First-principles data

cerium(IV) molybdate (P-3m1, #164) was studied in hybrid DFT (HSE06), where its theoretical Eg equals 3.69 eV.
Within hybrid DFT (HSE06), ordered CdTe0.125Se0.875 (F-43m, #216) is found to have a theoretical Eg of 1.34 eV.
KTlO2 (R-3m, #166) was studied in DD-r²SCANH with spin-orbit coupling, where its theoretical Eg equals 2.81 eV.
Ca2In2O5 (Pnma) was studied in DD-RSH-CAM with spin-orbit coupling, where its theoretical Eg equals 3.88 eV.
SrAl2As2O7 (R32, #155) was studied in DD-RSH-CAM with spin-orbit coupling, where its theoretical Eg equals 7.39 eV.
Within DFT (r2SCAN), Y5AsS4 (Immm) is found to have a theoretical Eg of 0.00 eV.
Within r²SCAN+rVV10, Rh3Te4 (C2/m) is found to have a theoretical Eg of 0.00 eV. In the lab, it shows a band gap of 0 eV (Cr3S4 type, metallic, no gap).
Zr2CAs (P6_3/mmc, #194) was studied in r²SCAN+rVV10, where its theoretical Eg equals 0.00 eV.
Tl2GeO3 (Cmc21) was studied in DD-r²SCANH with spin-orbit coupling, where its theoretical Eg equals 3.93 eV.
CuInTeS (I2_12_12_1, #24) was studied in r²SCANh, where its theoretical Eg equals 0.85 eV.
HgCdSeS (I212121) was studied in G0W0 with spin-orbit coupling, where its theoretical Eg equals 0.76 eV.
cubic gallium arsenide was studied in hybrid DFT (HSE06), where its theoretical Eg equals 1.36 eV. When it is measured, the band gap is 1.42 eV (zincblende, 300 K, spectroscopic ellipsometry).
Within r²SCAN+rVV10, Sn2Si2O7 (P-1) is found to have a theoretical Eg of 3.28 eV.
Cd4MnTe5 (I-4, #82) was studied in hybrid DFT (HSE06), where its theoretical Eg equals 1.87 eV. When Cd4MnTe5 (alloy, F-43m) is measured, the band gap is 1.72 eV (UV-visible-NIR absorption edge).
magnesium selenate (Cmcm, #63) was studied in hybrid DFT (HSE06), where its theoretical Eg equals 5.36 eV.
Within DD-r²SCANH with spin-orbit coupling, InGa2P3 (Imm2, #44) is found to have a theoretical Eg of 2.25 eV.